When GaP (gallium monophosphide) (on the lattice of GaAs) is calculated with PET-OMat-S (machine-learned potential), the bulk modulus B0 is 37 GPa. In experiments on unstrained GaP (cubic, F-43m), the bulk modulus is 89 GPa. When HfSi5N8 (F-43m) is calculated with PET-OMAD-S (machine-learned potential), the bulk modulus B0 is 284 GPa. When NbHfN2 (P-6) is calculated with PET-OMat-S (machine-learned potential), the bulk modulus B0 is 254 GPa. We ran SevenNet-l3i5 (machine-learned potential) on ScInO3 (R32) and found that its bulk modulus B0 is 163 GPa. When ordered NaBa1.5Sr1.5 (R3m) is calculated with SevenNet-0 (machine-learned potential), the bulk modulus B0 is 19 GPa. When Nb4Ta2C3 (Cm) is calculated with MACE-MPA-0 (machine-learned potential), the bulk modulus B0 is 250 GPa. When B2 lanthanum monotelluride is calculated with PBEsol, the bulk modulus B0 is 66 GPa. As measured, LaTe (Fm-3m) has a bulk modulus of 55 GPa. When NbTaCuNaO6 (R3) is calculated with LDA, the bulk modulus B0 is 199 GPa. When YGaN2 (P4/mmm) is calculated with PET-MAD-S 1.6 (machine-learned potential), the bulk modulus B0 is 178 GPa. When CdHgSe2 (R3m) is calculated with Stillinger-Weber (force field), the bulk modulus B0 is 53 GPa. We ran PET-OMat-S (machine-learned potential) on VTaN2 (P-6) and found that its bulk modulus B0 is 289 GPa. When wurtzite CdS (P63mc) is calculated with r2SCAN, the bulk modulus B0 is 60 GPa. When it is measured, the bulk modulus is 59 GPa (hexagonal, polycrystal, 293 K). We ran MACE-MPA-0 (machine-learned potential) on ordered Nb0.5Ta0.5N (P-3m1) and found that its bulk modulus B0 is 394 GPa. When rhombohedral sodium hexafluoroarsenate(V) is calculated with LDA (remark: doubtful: the cell is unstable against strain in DFT), the bulk modulus B0 is 41 GPa. We ran PBE on rock-salt titanium(IV) carbide and found that its bulk modulus B0 is 254 GPa. When it is measured, the bulk modulus is 242 GPa (rock-salt). We ran r2SCAN on TlMo3N (Pm-3m) and found that its bulk modulus B0 is 245 GPa. When ordered K0.5Na0.5TaO3 (P4/mmm) is calculated with PBEsol, the bulk modulus B0 is 205 GPa. We ran PET-OMat-S (machine-learned potential) on In3Sc4N7 (C2/m) and found that its bulk modulus B0 is 179 GPa. We ran PBEsol on beta-trigermanium tetranitride (P6_3/m) and found that its bulk modulus B0 is 188 GPa. Measurements on it find a bulk modulus of 218 GPa (β). We ran PET-MAD-S 1.6 (machine-learned potential) on PdPtRb4F12 (R-3m) and found that its bulk modulus B0 is 21 GPa. We ran PET-OMat-S (machine-learned potential) on CoFe7 (Pmmm) and found that its bulk modulus B0 is 36 GPa. When SnGePb3 (Cm) is calculated with MACE-MPA-0 (machine-learned potential), the bulk modulus B0 is 30 GPa. When KBiO3 (Pm-3m) (on the lattice of KNbO3) is calculated with MACE-MPA-0 (machine-learned potential), the bulk modulus B0 is 203 GPa. When AuInSb2 (P-4m2) is calculated with PBEsol, the bulk modulus B0 is 52 GPa. We ran PET-OMat-S (machine-learned potential) on NiFe7 (C2/m) and found that its bulk modulus B0 is 140 GPa. We ran PBEsol on CoSi (P63/mmc) (started as NiAs type) and found that its bulk modulus B0 is 199 GPa. When CoSi (P213) is measured, the bulk modulus is 207 GPa. When BAl3P2As2 (P3m1) is calculated with r²SCAN+D3(BJ), the bulk modulus B0 is 93 GPa. When 6H-SiC (P63mc) (started as P63mc) is calculated with revPBE, the bulk modulus B0 is 211 GPa. When it is measured, the bulk modulus is 222 GPa (6H, ceramic, representative of fully dense polycrystal). When Cs2S (P63/mmc) is calculated with PET-MAD-S 1.6 (machine-learned potential), the bulk modulus B0 is 19 GPa. As measured, Cs2S (Pnma) has a bulk modulus of 6.7 GPa. When Mg5S3Se2 (R3m) is calculated with PET-OMat-S (machine-learned potential), the bulk modulus B0 is 49 GPa. We ran r2SCAN on cubic perovskite strontium titanium trioxide and found that its bulk modulus B0 is 188 GPa. In the lab, it shows a bulk modulus of 183 GPa (cubic, polycrystal, 293 K). When ordered Sc0.5In0.5N (R-3m) is calculated with PET-OMAD-S (machine-learned potential), the bulk modulus B0 is 178 GPa.